Calculated properties

Compound, Symmetry, System, Theory, Cell volume per atom [Å³ per atom], lab value
Ga3AlBN5, "R3m, no. 160", -, r2SCAN, 10.1, -
SnHgS2, "P3m1, no. 156", -, PET-MAD-S 1.6 (machine-learned potential), 27.7, -
Al5N2P2Sb, "R3m, no. 160", uniaxially strained by +1.5% along [11-20], HSE12s, 17.2, -
Ba3FeBi2O9, "P-3m1, no. 164", at a pressure of 1.5 GPa, HSE06, 14.6, -
B3PAsSb, Imm2, at 3 GPa, OFR2, 14.1, -
Pd7Co, Fm-3m, -, HSE06, 14.8, -
Ba2LaTaO6, "C2/m, no. 12", biaxially strained by -1% in the (001) plane, PET-OMAD-S (machine-learned potential), 16.0, -
YInCu2O4, "R-3m, no. 166", "(1,1) superlattice", PET-OMat-S (machine-learned potential), 15.0, -
RhAgTe4, "P2/m, no. 10", -, r2SCAN+rVV10, 26.2, -
HfV5, "P-3m1, no. 164", -, PBEsol, 14.3, -
GeSi5, I-4m2, -3% uniaxial strain along [110], PBEsol, 20.2, -
KTlS, "P3m1, no. 156", -, LDA, 28.7, -
IrNiCu, "I4mm, no. 107", at a pressure of 2.5 GPa, LDA, 11.6, -
CdBiP, "C2, no. 5", -, r2SCAN, 28.1, -
PbGe2Si5, "Cm, no. 8", -, r2SCAN+SOC, 22.7, -
Ta2Mo, "P4/mmm, no. 123", -, mBEEF, 16.5, -
sphalerite-type CdSe, -, -, SevenNet-0 (machine-learned potential), 30.0, CdSe (P63mc): volume 28.05 Å³/atom (diffraction)
Cs2Li2SeTe, "P4mm, no. 99", -, PET-MAD-S 1.6 (machine-learned potential), 31.9, -
MgTi4AlC2, P-6m2, -, r2SCAN+SOC, 14.6, -
MoWFe6Si4, "I4/mmm, no. 139", -, PET-OMat-S (machine-learned potential), 11.3, -
Au3In, "Pm-3m, no. 221", -, optB86b-vdW, 18.5, Au3In (Pmmn): volume 17.98 Å³/atom (diffraction)
V4WOs, Cmmm, -, PET-OMat-S (machine-learned potential), 13.9, -
CsRbTe, "F-43m, no. 216", -, PBEsol, 53.7, -
TiSiC2, "R3m, no. 160", at a pressure of 4.5 GPa, r2SCAN, 11.5, -
MgCd4S5, "I-4m2, no. 119", -, WC, 24.5, -
PbZnO2, "Pnma, no. 62", at a pressure of 8 GPa, r2SCAN, 13.5, -
LiAlS2, R-3m, -, HSE06, 19.3, -
Ca3MgAg5La3, Imm2, -, HISS, 28.0, -
CuPN2, I-42d, +1.6% uniaxial strain along [001], PBEsol, 9.5, -
TiMoC, "P31m, no. 157", -, PBEsol, 12.3, -
RbBrF2, "R-3m, no. 166", biaxially strained by -0.75% in the (0001) plane, HSE06, 27.8, -
Hg3ZnTe4, "Amm2, no. 38", -, r2SCAN+D4, 33.3, -